Computed values

compound	symmetry	system	experiment	theory	remark	result
Sr$_3$OSe$_2$	P-3m1	-	-	WC	-	calculated VBM–CBM gap 2.18 eV
Ca2Ir2AlSi	P4mm	-	-	PBEsol	-	frequency of the lowest Γ-point optical mode (negative values denote imaginary frequencies) 133.6 cm^-1; basal-plane ρ$_e$-ph at room temperature 26.39 uOhm cm; c-axis ρ$_e$-ph at room temperature 24.87 uOhm cm; electron-phonon coupling parameter 0.228; 300 K electron mean free path 8.363 nm
BaSrZn2Si2	P-3m1	-	-	r2SCAN+SOC	-	calculated VBM–CBM gap 0.00 eV
AlGaBP$_3$	P3m1	-	-	r²SCAN	-	calculated VBM–CBM gap 1.26 eV
InB2NSb2	Cm	-	-	HSE03	-	calculated VBM–CBM gap 0.00 eV
Mg$_2$SrF$_6$	P-31m	-	-	PBEsol	-	bulk modulus K 72 GPa
zincblende MgTe	-	uniaxial strain ε = +2% along [001]	unstrained MgTe (F-43m): band gap = 3.6 eV	HSE12	-	calculated direct gap E$_g$,dir 3.468 eV
CrGe$_2$	P6$_2$22	-	-	PBEsol	doubtful: the gap is so narrow that the bands may be inverted	average electron effective mass 0.99 mₑ
RhIrTi$_2$Sb$_2$	P-4m2	-	-	rSCAN	doubtful: it includes the strain energy of another functional's geometry	excess enthalpy over a mechanical mixture of F-43m TiRhSb and F-43m TiIrSb 0.346 meV atom⁻¹
CuCd$_5$	Pmmm	in the Ag$_5$Cu lattice	-	r²SCAN	-	density of states within about 0.2 eV of the Fermi energy 0.282 states/eV per atom; intraband plasma frequency ω$_p$ (isotropic average) 9.055 eV; directionally averaged resistivity–mean free path product 8.586 10⁻¹⁶ Ω m²
AlIn$_4$As$_3$Sb$_2$	Cm	-	-	SevenNet-l3i5+D3(BJ) (machine-learned potential)	-	frequency of the lowest Γ-point optical mode (negative values denote imaginary frequencies) 31.64 cm^-1
alpha-V$_2$Zn$_2$O$_7$	-	+3% biaxial strain in (001), no Poisson relaxation	-	r2SCAN0	-	calculated direct gap E$_g$,dir 5.282 eV
Mg2Zn3S3Te2	R3m	+2% uniaxial strain along [1-100]	-	r²SCAN	-	total energy per atom referenced to zero strain 2.095 meV atom⁻¹; uniaxial tensile stress (negative in compression) 1.382 GPa
Cs2Au6Se3S	Cm	on the lattice of Fr2Au6Se3S	-	HSE06	-	calculated VBM–CBM gap 2.56 eV
chalcopyrite MgGeSb$_2$	-	1.5 GPa	-	GLLB-SC	-	calculated VBM–CBM gap 1.06 eV
Au5Ag	P-62m	+0.75% shear strain between [0001] and [11-20]	-	PBEsol	-	density of states within about 0.2 eV of the Fermi energy 0.292 states/eV per atom; total energy per atom referenced to zero strain 0.077 meV atom⁻¹; shear stress 0.199 GPa